First-principles data

When HfPt4 [I4/m] is calculated with r²SCAN, the calculated density is 19.80 g/cc, the decomposition energy (negative if stable) is 151 meV per atom, the cohesive energy Ec is 6.61 eV/atom and the electronic density of states at the Fermi level N(EF) is 0.95 per eV per atom.

We ran HSE06 on Cu2ZnSiS4 [Pmn21] and found that its average volume per atom is 18.3 Å³/atom. In the lab, Cu2ZnSiS4 (Pmn21) shows a volume of 18.26 Å³/atom (296 K, diffraction).

When cubic TaN is calculated with r²SCAN, the magnetization M is 0.00 μ_B/atom.

We ran r2SCANh on ScAl15Si8Se8 [C2] and found that its magnetization M is 0.00 μ_B/atom.